First-principles data

compound; symmetry; system; method; remark; result; experiment
LaPt5; #191; uniaxial strain ∥ [1-100]: +0.8%; PBEsol; -; "energy relative to the unstrained cell 0.706 meV/atom; uniaxial stress, positive in tension 1.595 GPa"; -
MgZn2O3; #8; Cm ordering, 50% unlike pairs; LDA; -; calculated band gap 1.63 eV; MgZn2O3 (alloy, P63mc): band gap = 3.99 eV (film, optical transmission)
GaSc4InN6; C2/m; -; PBE; -; hole mass (harmonic mean over directions) 0.551 m_e; -
ordered Ge0.5Si4.5C; #6; uniaxial strain ∥ [100]: +1%; PBE+D3; -; density of states within about 0.4 eV of the Fermi level 0.092 states/eV per atom; -
ordered Cd0.75Zn0.25Te0.5Se0.5; #38; uniaxial strain ∥ [001]: -3.6%; Stillinger-Weber (force field); -; "energy relative to the unstrained cell 6.305 meV/atom; uniaxial stress, positive in tension -1.868 GPa"; -
SrZrC4; #12; -; PBE; -; lowest optical phonon at the zone centre (negative if imaginary) 93.42 cm⁻¹; -
cubic perovskite SrIrO3; #221; -; PBEsol; -; formation energy -1.58 eV per atom; -
ordered Na0.5Li0.5FeP; #99; (001) in-plane biaxial strain of +0.5%; PBEsol; -; "lattice constant a 3.720 Å; lattice constant c 6.413 Å; density 3.808 g/cm³; mean distance to the nearest neighbour 2.389 Å; shortest distance from Na to its first shell of neighbours 2.869 Å; longest distance from Na to its first shell of neighbours 3.720 Å"; -
ordered Sn0.25Ge0.75; #160; -; PBE; -; density of states within about 0.2 eV of the Fermi level 0.082 states/eV per atom; -
Ti4S7Se; R3m; -; HSE06; doubtful: the step to a band edge, which was taken from another method's bands, may not hold here; calculated band gap 0.00 eV; -
ZrSiTe (zirconium silicon telluride); #129; -; LDA; -; formation energy -0.89 eV per atom; -
PbSrSn2O6; #25; -; MACE-MPA-0+D3(BJ) (machine-learned potential); -; formation energy -2.05 eV per atom; -